Calculated properties

At the PBEsol level, Cd3SeTe2 (#8) (uniaxially strained by +0.5% along [001]) shows a volume per atom of 32.1 Å3/atom.

According to MACE-MPA-0 (machine-learned potential), Ni3Zn3Sn2 (Pmm2) (-2% uniaxial strain along [001]) has a volume per atom of 14.9 Å3/atom.

At the PBE level, Ge5SiN8 (#6) shows a static dielectric constant κ of 9.9.

At the PBE level, Ca2Mg4AsBi3 (#8) (uniaxially strained by +2.4% along [001]) shows a volume per atom of 29.2 Å3/atom.

At the PBE level, Mn2TlSb2 (#45) shows an E_f of 0.20 eV atom⁻¹.

According to AM05, MnVP2 (#31) has a volume per atom of 12.0 Å3/atom.

According to PBE, ErPrFe2Ge4 (Immm) has an E_f of -0.51 eV atom⁻¹.

According to rigid-ion Morse (force field), barium titanate (BaTiO3) (#38) (ε_biax = -2.4% in the (001) plane) (remark: doubtful) has an elastic strain energy of 16.83 meV/atom and a mean in-plane normal stress in the tension-positive convention of -9.101 GPa.

According to PBEsol, ZnSiO3 (Ibam) (+2% biaxial strain in the (100) plane) has a CBM effective mass of 0.45 m_e.

According to r²SCAN, TaW6Mo (#10) (remark: doubtful: it includes the strain energy of another functional's geometry) has an E_f of -0.04 eV atom⁻¹.

At the PBEsol level, europium telluride (EuTe) (#225) (uniaxially strained by -2% along [111]) shows a net magnetization of 3.48 μB/atom.

According to PBEsol+D3(BJ), vacancy-ordered double perovskite cesium hexachloroplumbate(IV) has a volume per atom of 28.9 Å3/atom. Experimentally, it has a volume of 31.39 Å³/atom (diffraction).